{"formula": "W₅O₂N₆", "sg": "P6₃mc", "xc": "hybrid DFT (HSE06)", "mean atomic volume [Å³ per atom]": 11.2}
{"formula": "In₂Pd₅Ni", "sg": "I4mm", "xc": "DFT (r2SCAN)", "mean atomic volume [Å³ per atom]": 15.5}
{"formula": "Fe₂Bi₂O₅", "sg": "Cmce", "xc": "r²SCAN+U+rVV10", "mean atomic volume [Å³ per atom]": 14.3}
{"formula": "RhCaF₆", "sg": "R-3", "xc": "hybrid DFT (HSE06)", "mean atomic volume [Å³ per atom]": 16.3}
{"formula": "Ti₃GaO₆", "sg": "Cmmm", "xc": "r²SCAN+U", "mean atomic volume [Å³ per atom]": 12.6}
{"formula": "NbGaO₃", "sg": "P2₁/m", "xc": "DFT (r2SCAN)", "mean atomic volume [Å³ per atom]": 16.3}
{"formula": "WN2", "sg": "P63/mmc", "case": "no spin", "expt.": "WN2 (R-3m): volume 13.18 Å³/atom (diffraction)", "xc": "DFT (r2SCAN)", "mean atomic volume [Å³ per atom]": 9.5}
{"formula": "Bi₂Ti₂Ba", "sg": "I4/mmm", "xc": "DFT (r2SCAN)", "mean atomic volume [Å³ per atom]": 29.9}
{"formula": "GaY₂P₃", "sg": "I4/mmm", "xc": "r²SCAN+rVV10", "mean atomic volume [Å³ per atom]": 21.4}
{"formula": "Pd₁₂Mn₃Ta", "sg": "P4/mmm", "xc": "DFT (r2SCAN)", "mean atomic volume [Å³ per atom]": 14.9}
{"formula": "Zn₂GeN₂", "sg": "P3m1", "xc": "DFT (r2SCAN)", "mean atomic volume [Å³ per atom]": 13.4}
{"formula": "Mo₄TaCrTe₆", "sg": "Pm", "xc": "r²SCAN+rVV10", "mean atomic volume [Å³ per atom]": 27.1}